Q: What does optB86b-vdW give for rhombohedral Al3B2As5 in R3m (constrained to the Ga3B2As5 lattice)?
A: The computed minimum direct band gap is 0.436 eV.

Task: estimate the PBEsol+D3 result for cubic AuIn2 in Fm-3m (+1.5% uniaxial deformation along [110]).
Answer: DOS near EF (about ±0.2 eV) 0.331 states/eV per atom, Fermi-surface average of vF 11.84 10⁵ m/s, E_strained − E_unstrained 0.609 meV/atom and σ (uniaxial, tension positive) 0.887 GPa

Task: estimate the PET-OMat-S (machine-learned potential) result for trigonal NaInSe2 in P-3m1 (under biaxial strain of -2% in the (0001) plane).
Answer: atomic volume 24.4 Å³/atom
Measurements on unstrained NaInSe2 (R-3m) find a volume of 23.79 Å³/atom (diffraction).

Q: What does PBEsol+DMFT give for tetragonal TiNi2Al in P4/mmm?
A: The max. long-lived d moment (PM state) is 0.166 μB, the maximum instantaneous local moment of a d shell is 1.613 μB and the effective mass enhancement is 1.268.

Q: What does BEEF-vdW give for Li2SnGeS4 in Cm?
A: The heat of formation is -0.86 eV atom⁻¹.

Q: What does hybrid DFT (HSE06) give for tetragonal Mg4CuTl in I422?
A: The wavenumber of the lowest-lying optical phonon at the Brillouin zone centre (negative if imaginary) is 65.61 cm⁻¹.

Q: What does PBEsol+DMFT give for CrMn2Ni in Fm-3m (+2.4% biaxial strain in the (001) plane)?
A: The max. long-lived d moment (PM state) is 1.949 μB, the maximum instantaneous local moment of a d shell is 2.719 μB and the effective mass enhancement is 3.499.

Task: estimate the DFT (PBEsol) result for orthorhombic InGa3AlAs5 in Imm2.
Answer: computed minimum direct band gap 0.368 eV

Q: What does MS-PBEl give for monoclinic Cu2CdTiS2Se2 in C2 (remark: doubtful: it includes the strain energy of another functional's geometry)?
A: The heat of formation is -0.57 eV atom⁻¹.

Task: estimate the DFT (PBEsol) result for CrMn2Ru in Fm-3m (remark: doubtful).
Answer: incompressibility 170 GPa

Task: estimate the DFT (r2SCAN) result for cubic YTaAl4 in F-43m (constrained to the ScTaAl4 lattice).
Answer: DOS near EF (about ±0.2 eV) 0.267 states/eV per atom

Task: estimate the DFT (LDA) result for Mg3BeS2Se2 in R3m (remark: without LO-TO splitting).
Answer: highest-frequency Γ mode without LO–TO splitting 607 cm⁻¹